B2 TiAu (No. 221)
functional: PBEsol+DMFT
maximum dynamically screened moment of a d shell in the paramagnetic state: 0.619 μ_B
largest instantaneous d-shell magnetic moment: 1.750 μ_B
quasiparticle mass enhancement: 1.534

Ba6HfTi3O14 (No. 38), keeping the Ba6HfZr3O14 lattice
functional: DFT-r2SCAN
remark: doubtful
orientationally averaged effective hole mass (harmonic average): 5.090 m_e

Hf2VS6 (No. 148), +1.5% equibiaxial strain in (0001)
functional: r2SCAN+D3(BJ)
density of states N(E) averaged over approximately EF ± 0.2 eV: 0.382 states/eV per atom
spin polarization ratio near the Fermi energy: 90.24 %
largest atomic spin magnetic moment: 1.239 μ_B

Ta7Pt6 (R-3m)
functional: MACE-MPA-0 (machine-learned potential)
K0: 233 GPa

CoRuAs (No. 216)
functional: PET-OMat-S (machine-learned potential)
longitudinal wave speed cL in a polycrystal: 5.218 km/s
aggregate shear-wave velocity VS: 2.049 km/s
θD from the mean sound velocity: 283.4 K

Ag2Al3 (No. 139), keeping the Ru2Al3 lattice
functional: DFT-r2SCAN
average nearest-neighbour interatomic distance: 2.597 angstrom
mean distance d_avg of the 14 nearest atoms from the Ag site: 2.778 angstrom

Zn4GeSb3 (Pm-3m), on the lattice of Au4GeSb3
functional: GAM
calculated bandgap: 0.0 eV

HfS3 (No. 11)
functional: rev-vdW-DF2
atomic volume: 20 Å³ per atom

MoP2 (No. 191)
functional: DFT-r2SCAN
calculated bandgap: 0.0 eV
observed: MoP2 (orthorhombic Cmc21): band gap = 0 eV (metallic, no gap)

Sc4TiCd5 (P4/mmm), +1% biaxial strain in the (110) plane, other dimensions held
functional: DFT-r2SCAN
remark: doubtful
total energy per atom referenced to zero strain: 2.462 meV atom⁻¹
average in-plane stress (tensile positive): 1.785 GPa

RhGa (No. 198), -1% equibiaxial strain in (001)
functional: DFT-PBEsol
atomic volume: 14 Å³ per atom
observed: unstrained RhGa (Pm-3m): volume = 13.55 Å³/atom (diffraction)

Mg2Cd2TeSe3 (No. 6)
functional: r2SCAN+D3(BJ)-ATM
orientationally averaged effective hole mass (harmonic average): 0.395 m_e

Fe13Ga3 (Amm2), at 10 GPa
functional: TASK
density of states N(E) averaged over approximately EF ± 0.4 eV: 0.458 states/eV per atom
spin polarization ratio near the Fermi energy: -40.70 %
largest atomic spin magnetic moment: 2.754 μ_B

CoAg2Cu3 (No. 156)
functional: DFT-r2SCAN
E_f: 0.2 eV/atom

ordered Fe3Sn0.5Ge0.5 (No. 123)
functional: MACE-MPA-0 (machine-learned potential)
atomic volume: 13 Å³ per atom

YPdAl5 (P4/mmm), +1% uniaxial strain along [100], other dimensions held
functional: DFT-r2SCAN
density of states N(E) averaged over approximately EF ± 0.2 eV: 0.290 states/eV per atom
total energy per atom referenced to zero strain: 1.120 meV atom⁻¹
applied uniaxial stress (σ > 0 for tension): 1.945 GPa

Fe5Co2Ni (Cmm2)
functional: DFT-PBEsol
E_f: 0.0 eV/atom

C10H10O4Te2 (No. 2), at a pressure of 1.5 GPa
functional: rVV10
remark: doubtful: the cell isn't fully relaxed
orientationally averaged effective hole mass (harmonic average): 0.963 m_e

LuCoGa5 (No. 123)
functional: rSCAN
atomic volume: 16 Å³ per atom

C8H4Cl2N2 (No. 15), at a pressure of 2 GPa
functional: rVV10
lowest zone-center optical phonon frequency (negative if imaginary): 49.89 1/cm

Sr2Ca2Sb2Se (I4/mmm)
functional: MN12-SX
calculated minimum vertical band gap: 1.722 eV

Ba2IrO6 (No. 225)
functional: DFT-HSE06
atomic volume: 15 Å³ per atom

Mg3Zn4Te7 (No. 8)
functional: SevenNet-l3i5 (machine-learned potential)
K0: 40 GPa

Sc4NiZnAlGa (No. 160)
functional: PET-OMat-S (machine-learned potential)
E_f: -0.5 eV/atom